Simulation summary

Compound	Space group	System	lab value	Functional	Remark	Result
half-Heusler NbIrGe	F-43m	-	-	HSE06	-	formation energy from the elements -0.82 eV atom⁻¹
AuNiGa2	P3m1	-	-	PET-OMat-S (machine-learned potential)	-	V/N 15.7 Å³ per atom
Co3PtNi4	Cm	-	-	r2SCAN	doubtful: it includes the strain energy of another functional's geometry	formation energy from the elements -0.01 eV atom⁻¹
dimanganese boride (Mn2B)	Fddd	-1.5% biaxial strain in the (100) plane	unstrained Mn2B (I4/mcm): volume = 9.29 Å³/atom (diffraction)	MACE-MPA-0 (machine-learned potential)	-	V/N 8.7 Å³ per atom
Mn4Ni5	I4/mmm	+3% biaxial strain in the (001) plane	-	LDA (VWN)	not the ground state	density of states N(E) averaged over approximately E_F ± 0.2 eV 1.140 states/eV per atom; spin polarization P close to the Fermi level 40.01 %; maximum spin magnetic moment on a single atom 2.715 μ_B
K4ThS4	C2/m	-	-	SevenNet-l3i5+D3(BJ) (machine-learned potential)	-	formation energy from the elements -1.62 eV atom⁻¹
Al5As4Sb	I-4	+0.75% uniaxial strain along [001]	-	PBEsol	-	V/N 24.1 Å³ per atom
NiNb2O6	P42/mnm	-	NiNb2O6 (Pbcn): volume = 11.16 Å³/atom (diffraction)	CHGNet 0.3.0 (machine-learned potential)	-	V/N 11.8 Å³ per atom